At the PBEsol level, the (11-20) face of CNNb2 in P3m1 (d_slab = 8.1 Å) shows a WF of 3.90 eV. At the PBEsol level, Cl8K5MnNa in Immm shows a bulk modulus B of 18 GPa. According to PBE, the (100) surface of CdZnTe2 in Pmn21 (6.8 Å film) has a surface formation energy of 0.18 J/m^2. At the PBE0@PBE level, the (110) face of MgO in Fm-3m (d_slab = 6.0 Å) shows an IP of 6.45 eV. In experiments on MgO (Fm-3m), the ionisation energy is 9.1 eV (UPS). According to PBE, the (100) face of alpha-O2Pb (d_slab = 7.6 Å) (remark: doubtful: it includes the strain energy of another functional's geometry) has a surface formation energy of 1.23 J/m^2. At the PBEsol level, a neutral Sb-on-Ge antisite in a sheet of Ge2Sb2Se5 (36-atom cell, from the pure elements) shows a formation energy E_f of 0.51 eV. At the HSE06 level, the (001) face of diamond cubic Si in Fd-3m (H-terminated 6.8 Å slab) shows a calculated band gap of 2.41 eV. In experiments on bulk Si (diamond cubic, Fd-3m), the band gap is 1.12 eV (300 K, absorptance spectroscopy with Tauc analysis). At the PBE level, Ge2SeSnTe2 in P3m1 (remark: without LO-TO splitting) shows a highest optical phonon frequency at Γ of 171 1/cm. At the PBEsol level, a neutral single vacancy (V_Au) in Au in Fm-3m (simulation box of 27 atoms) shows a density of states N(E) averaged over approximately EF ± 0.4 eV of 0.245 states/eV per atom. At the PET-OMat-S (machine-learned potential) level, zinc-blende SiGe in F-43m shows a GH of 53.15 GPa, an isotropic Young's modulus in the Voigt–Reuss–Hill (VRH) scheme of 128.1 GPa, an elastic modulus C11 of 124.9 GPa, an elastic modulus C12 of 46.11 GPa, an elastic modulus C44 of 64.96 GPa and an isotropic Poisson ratio (VRH) of 0.205. According to LDA, a two-dimensional (2D) nanosheet of Br3Cr in R-3 (2L) has a calculated band gap of 1.20 eV. In experiments on bulk Br3Cr (R-3), the optical gap is 1.48 eV (1.6 K, photoluminescence). At the PBE level, the (110) face of Ge2W in I4/mmm (d_slab = 9.4 Å) (remark: doubtful: it includes the strain energy of another functional's geometry) shows a surface formation energy of 1.61 J/m^2. At the PBEsol level, the (010) surface of MgCdZn2O4 in Cm (6.7 Å film) shows a calculated lowest direct bandgap of 1.429 eV. At the LDA level, the (100) face of CGe3Si2 in Imm2 (d_slab = 5.5 Å) shows an average nearest-neighbour interatomic distance of 2.044 angstrom, a slab thickness between the outermost nuclei of 4.515 angstrom and a minimum atomic pair distance r_min of 1.773 angstrom. According to r2SCAN, the (001) face of C3NbTa2 in Immm (d_slab = 9.4 Å) has a density of states N(E) averaged over approximately EF ± 0.2 eV of 0.344 states/eV per atom. According to r2SCAN, indium at the zinc position (In_Zn) (site 2 of 2) in Cd2O5Zn3 in I-4m2 (In doping level: 16.7%) has a calculated max. energy gap near EF of 0.266 eV and a calculated HOMO-LUMO gap of 0.000 eV. Experimentally, Cd0.4Zn0.6O (alloy, wurtzite, P63mc) has an optical gap of 2.95 eV (direct, electrodeposited polycrystalline film, optical transmission). At the SCAN level, the (110) face of AlN in F-43m (d_slab = 9.3 Å) shows an electron affinity χ of 2.89 eV. When AlN (wurtzite, P63mc) is measured, the electron affinity is 1.9 eV (298 K). According to PBE+D3(BJ), Pt3Se5Te in Cm has a density of states N(E) averaged over approximately EF ± 0.4 eV of 0.294 states/eV per atom. According to PBE, a neutral vacancy on the barium sublattice (V_Ba) in ThCr2Si2-type As2BaRu2 in I4/mmm (25 atoms per supercell, pure elements as reference) has a formation energy E_f of 2.93 eV. At the PBEsol level, a sheet of Sb2S3 shows a ΔHf of -0.25 eV atom⁻¹. At the r2SCAN level, Nb substituting for V (site 7 of 7) in TiV7Al4C4 in Pm (14.3% Nb) shows a density of states N(E) averaged over approximately EF ± 0.4 eV of 0.500 states/eV per atom. According to PBE, Mo2Na3O6W in C2/m (remark: without LO-TO splitting) has a highest optical phonon frequency at Γ of 626 1/cm. According to LDA, a two-dimensional (2D) nanosheet of Mo2ReS5Se in Cm (2L) (remark: doubtful) has a WF of 4.21 eV. According to LDA, tungsten at the niobium position (W_Nb) in KNbO3 in Pm (1-in-6 doping, with +2.25% equibiaxial strain parallel to (001)) has a lattice constant b of 4.036 angstrom, a unit-cell edge length c of 4.036 angstrom, an average distance from the impurity site to the 6 nearest atoms of 1.941 angstrom and a ΔV_atom/V_atom of 0.011 %. At the PBE level, MgZnSn2O6 in R3 shows an average electron effective mass of 0.23 m_e. At the PBE level, the (11-20) face of MgSSeZn in P3m1 (d_slab = 6.1 Å) shows an average nearest-neighbour interatomic distance of 2.367 angstrom, a slab thickness between the outermost nuclei of 4.363 angstrom and a minimum atomic pair distance r_min of 2.263 angstrom. According to PBEsol, B2MgO6Ti in R-3 has a ΔHf of -2.78 eV atom⁻¹. At the PBE level, CoTa2 in I4/mcm shows a lattice parameter a of 6.132 angstrom, a unit-cell edge length c of 4.981 angstrom, a theoretical density of 14.93 g/cc, an average nearest-neighbour interatomic distance of 2.575 angstrom and a minimum atomic pair distance r_min of 2.491 angstrom. Experimentally, CoTa2 (I4/mcm) has a = 6.116, c = 4.969 Å (diffraction). At the PBE level, a neutral Zr vacancy in ZrGeO4 in I41/a (24-atom cell, from the pure elements) (remark: doubtful: it includes the strain energy of another functional's geometry) shows a formation energy E_f of 16.58 eV. At the PBEsol+D3(BJ) level, a neutral vacancy on the arsenic sublattice (V_As) (site 1 of 2) in As3Ga5N2 in Cm (simulation box of 30 atoms) (remark: doubtful) shows a total spin moment ms of the cell of 0.106 Bohr magnetons and a largest local magnetic moment (spin contribution) of 0.010 Bohr magnetons. According to PET-OMat-S (machine-learned potential), the (010) face of Cu2Ni in Immm (d_slab = 14.1 Å) has a surface formation energy of 1.91 J/m^2. At the WC level, lead at the barium position (Pb_Ba) in Ba2MnO6Ti in Fm-3m (substitution level 1/8) (remark: not the ground state) shows a total spin moment ms of the cell of 12 Bohr magnetons and a largest local magnetic moment (spin contribution) of 2.515 Bohr magnetons.